DFT results

We ran PET-MAD-S 1.6 (machine-learned potential) on tetragonal CsCd4Bi3 (space group P4/mmm, #123) (remark: without LO-TO splitting) and found that its highest phonon wavenumber at q = 0 (without LO–TO splitting) is 129 cm-1.

When AgHfPd (space group P4/nmm) is calculated with r²SCAN (remark: without LO-TO splitting), the highest phonon wavenumber at q = 0 (without LO–TO splitting) is 168 cm-1.

We ran MACE-MPA-0 (machine-learned potential) on hexagonal Nb4InSiC2 (space group P-6m2, #187) (remark: without LO-TO splitting) and found that its highest phonon wavenumber at q = 0 (without LO–TO splitting) is 508 cm-1.

When hexagonal MgS (space group P63mc, #186) is calculated with r²SCAN (remark: without LO-TO splitting), the highest phonon wavenumber at q = 0 (without LO–TO splitting) is 425 cm-1. In the lab, MgS (Fm-3m) shows a highest zone-centre phonon of 240 cm⁻¹ (infrared spectroscopy).

When tetragonal FeNiSi2 (space group P4/mmm, #123) is calculated with r²SCAN (remark: without LO-TO splitting), the highest phonon wavenumber at q = 0 (without LO–TO splitting) is 368 cm-1.

When FeRhCoSi (space group F-43m) is calculated with r²SCAN (remark: without LO-TO splitting), the highest phonon wavenumber at q = 0 (without LO–TO splitting) is 293 cm-1.

We ran HSE06 on monoclinic HgZn3Se2Te2 (space group Cm, #8) (remark: without LO-TO splitting) and found that its highest phonon wavenumber at q = 0 (without LO–TO splitting) is 207 cm-1.

When trigonal SrSc2HfO6 (space group P-3m1, #164) is calculated with PBEsol (remark: without LO-TO splitting), the highest phonon wavenumber at q = 0 (without LO–TO splitting) is 795 cm-1.

We ran r2SCAN+D3(BJ) on trigonal HfSeTe (space group P3m1, #156) ((0001) biaxial strain, ε = +3%) (remark: without LO-TO splitting) and found that its highest phonon wavenumber at q = 0 (without LO–TO splitting) is 191 cm-1.

When D019 Ni3Sn ((10-10) biaxial strain, ε = +1.6%) is calculated with LDA (remark: without LO-TO splitting), the highest phonon wavenumber at q = 0 (without LO–TO splitting) is 270 cm-1.

We ran PBEsol on In5PAs4 (space group R3m) (remark: without LO-TO splitting) and found that its highest phonon wavenumber at q = 0 (without LO–TO splitting) is 308 cm-1.

We ran HISS on orthorhombic W3Cr (space group Cmmm, #65) (remark: without LO-TO splitting) and found that its highest phonon wavenumber at q = 0 (without LO–TO splitting) is 315 cm-1.

We ran r2SCAN+D3(BJ) on monoclinic PdNb2S4Se2 (space group C2/m, #12) (uniaxial ε_[010] = +1%, ε⊥ = 0) (remark: without LO-TO splitting) and found that its highest phonon wavenumber at q = 0 (without LO–TO splitting) is 378 cm-1.

When rhombohedral Cd3ZnSTe3 (space group R3m, #160) ((11-20) biaxial strain, ε = -1.5%) is calculated with Stillinger-Weber (force field) (remark: without LO-TO splitting), the highest phonon wavenumber at q = 0 (without LO–TO splitting) is 347 cm-1.

When 8H-SiC is calculated with GFN1-xTB (tight binding) (remark: without LO-TO splitting), the highest phonon wavenumber at q = 0 (without LO–TO splitting) is 778 cm-1. Measurements on SiC (3-layer polytype, F-43m) find a highest zone-centre phonon of 795 cm⁻¹ (Raman).

We ran r²SCAN on monoclinic CdMgZnSSe2 (space group Cc, #9) ([010] axis strained uniaxially by +1.5%) (remark: without LO-TO splitting) and found that its highest phonon wavenumber at q = 0 (without LO–TO splitting) is 334 cm-1.